Simulation summary

1. Zr4C3Cl2 [P-3m1]: r2SCAN, from the optical spectrum plasma energy of the free electrons 2.98 eV
2. LiMg4Cu4Ge4 [P-43m], wavelength: 633, thickness: 10: PBEsol, from the optical spectrum plasma energy of the free electrons 5.84 eV
3. Y8ZnHf7N16 [R-3m]: r2SCAN, from the optical spectrum plasma energy of the free electrons 4.70 eV
4. In4Ge4O13F [F-43m]: r2SCAN+rVV10, from the optical spectrum plasma energy of the free electrons 2.46 eV
5. Sr3LaFe2Mo2O12 [P-4], wavelength: 633, thickness: 10: r2SCAN, from the optical spectrum plasma energy of the free electrons 1.69 eV
6. MgTi3N4 [Pm-3m]: r2SCAN, from the optical spectrum plasma energy of the free electrons 5.59 eV
7. ScGa2Al [P4/mmm]: r2SCAN, from the optical spectrum plasma energy of the free electrons 6.44 eV
8. Cu2Ge3As2Te2 [Pc], wavelength: 1064, thickness: 10: r2SCAN+rVV10, from the optical spectrum plasma energy of the free electrons 3.51 eV
9. Li2BaMg4 [I4/mmm]: r2SCAN, from the optical spectrum plasma energy of the free electrons 4.11 eV
10. TaNb [Pm-3m]: r2SCAN, from the optical spectrum plasma energy of the free electrons 8.99 eV
11. Mg3Hf5N8 [R-3m]: r2SCAN, from the optical spectrum plasma energy of the free electrons 4.85 eV
12. Ti2Nb2W3Si4N13 [P3m1], wavelength: 555, thickness: 200: PBEsol, from the optical spectrum plasma energy of the free electrons 3.55 eV
13. Mg2Hg [R-3m]: r2SCAN, from the optical spectrum plasma energy of the free electrons 6.92 eV
14. CdI2-type RhTe2: r2SCAN, from the optical spectrum plasma energy of the free electrons 5.53 eV
15. Cu11Zn3GeS15 [Cm]: r2SCAN, from the optical spectrum plasma energy of the free electrons 2.72 eV
16. Li3CaPt2SnBi [P-4m2]: r2SCAN, from the optical spectrum plasma energy of the free electrons 4.29 eV
17. Na5Ca3Pd [P-62m]: r2SCAN, from the optical spectrum plasma energy of the free electrons 3.74 eV
18. Al6N5 [P3m1]: r2SCAN, from the optical spectrum plasma energy of the free electrons 3.24 eV
19. rocksalt TaC, wavelength: 633, thickness: 10: r2SCAN, from the optical spectrum plasma energy of the free electrons 8.45 eV [observed: plasma energy = 7.9 eV (fit to optical phase data)]
20. Ca4YO5 [I4/m]: r2SCAN, from the optical spectrum plasma energy of the free electrons 3.67 eV
21. Ca3Sc4O8 [P4_332]: r2SCAN, from the optical spectrum plasma energy of the free electrons 2.82 eV
22. Ga3Al [P4_2/mnm]: r2SCAN, from the optical spectrum plasma energy of the free electrons 5.62 eV
23. ScO [Fm-3m]: r2SCAN, from the optical spectrum plasma energy of the free electrons 7.74 eV
24. Ba6NiIn2 [P21/c], wavelength: 633, thickness: 10: r2SCAN, from the optical spectrum plasma energy of the free electrons 1.03 eV